Simulation summary

Q: What does PET-OMAD-S (machine-learned potential) give for enargite-type Cu3PSe4?
A: The heat of formation is -0.15 eV/atom.

Q: What does SevenNet-l3i5 (machine-learned potential) give for TiAu4Zn3 in I4/mmm?
A: The largest normal-mode wavenumber at the simulation cell's Brillouin-zone center is 234.1 1/cm.

Task: estimate the DFT (r2SCAN) result for Ta3V3N10 in Amm2.
Answer: orientationally averaged effective hole mass (harmonic average) 0.456 m0

Task: estimate the r2SCAN+rVV10 result for MoP2 in Cmc21 (at 3 GPa).
Answer: average DOS within approximately ±0.2 eV of the Fermi level 0.154 states/eV per atom

Task: estimate the r2SCAN+rVV10 result for Ba6MgAu in I4/mmm.
Answer: atomic volume 48.8 Å³ per atom

Task: estimate the MACE-MPA-0 (machine-learned potential) result for ZnTiO3 in R-3 (R-3 atomic arrangement with 38% mixed pairs).
Answer: atomic volume 10.8 Å³ per atom

Q: What does optB88-vdW give for SrAg2Si2 in I4/mmm (biaxially strained by -1% in the (001) plane)?
A: The atomic volume is 20.5 Å³ per atom.
In experiments on unstrained SrAg2Si2 (I4/mmm), the volume is 20.11 Å³/atom (diffraction).

Task: estimate the DFT (LDA) result for PdSb in Cmcm.
Answer: average DOS within approximately ±0.4 eV of the Fermi level 0.463 states/eV per atom

Q: What does DFT (PBEsol) give for Lu3Cu3SeS5 in P31m?
A: The orientationally averaged effective hole mass (harmonic average) is 0.383 m0.

Q: What does r2SCAN+D3(BJ) give for Si2H8N2 in P21/c (P = 2 GPa)?
A: The calculated minimum direct band gap is 3.210 eV.

Q: What does DFT (r2SCAN) give for Y3Ga3In2N8 in P2/m?
A: The CBM effective mass is 0.20 m0.

Q: What does hybrid DFT (HSE06) give for Cs2LiYI6 in Fm-3m?
A: The atomic volume is 43.5 Å³ per atom.

Q: What does PBE+U give for EuNiCd4 in Cmcm?
A: The atomic volume is 23.4 Å³ per atom.

Q: What does hybrid DFT (HSE06) give for Ca2AuO2Cl in R-3m (biaxially strained by +2% in the (0001) plane)?
A: The CBM effective mass is 0.54 m0.

Q: What does SevenNet-l3i5 (machine-learned potential) give for Ni3Pt9Al4 in Amm2?
A: The atomic volume is 14.3 Å³ per atom.

Q: What does SevenNet-l3i5 (machine-learned potential) give for MoCo7 in P-6m2?
A: The Hill-averaged shear modulus G_H is 87.15 GPa, the VRH-averaged elastic modulus E is 227.4 GPa, the C11 is 306.7 GPa, the C12 is 142.0 GPa, the C13 is 119.0 GPa and the C33 is 378.1 GPa.